GGA-PBEsol gives a sheet of SnBiSbS4 a computed VBM–CBM gap of 0.57 eV.
DFT-LDA gives CdSnSbBi (space group Pmm2, #25) ((100) plane strained biaxially by -3%, remaining dimensions unchanged) a computed VBM–CBM gap of 0.00 eV.
DFT-LDA predicts that PdRh2O4 (space group Fd-3m, #227) has a computed VBM–CBM gap of 0.00 eV.
HSE06@PBE gives CaZrO2I2 (space group P4mm, #99) (under 2 GPa pressure) a computed VBM–CBM gap of 2.15 eV.
HSE gives ZrSi2O6 (space group C2) (on the lattice of GeSi2O6) a computed VBM–CBM gap of 7.01 eV.
HSE06@PBE gives SiCO4 (space group Cmmm) (at 5 GPa) a computed VBM–CBM gap of 4.16 eV.
GGA-PBE predicts that Pb2SnS2Te (space group Immm, #71) ((001) plane strained biaxially by -4.5%, remaining dimensions unchanged) has a computed VBM–CBM gap of 0.00 eV.
PBE+D3(BJ) gives Nb2W3S5Se5 (space group Cm, #8) a computed VBM–CBM gap of 0.00 eV.
WC predicts that Si5C3Ge2 (space group P3m1, #156) has a computed VBM–CBM gap of 0.00 eV.
r²SCAN gives Ba2ZrTiO6 (space group Pmm2, #25) ([001] axis strained by +1.5%, remaining dimensions unchanged) a computed VBM–CBM gap of 2.81 eV. In experiments on unstrained Ba2ZrTiO6 (alloy, Pm-3m), the band gap is 3.3 eV (diffuse reflectance).
r2SCAN0 gives K2CdZnSb2 (space group P-6m2, #187) a computed VBM–CBM gap of 1.63 eV.
PBE+D3(BJ) gives MgSn5O6 (space group P4mm, #99) (ε_biax = -1.2% in the (001) plane) a computed VBM–CBM gap of 0.29 eV.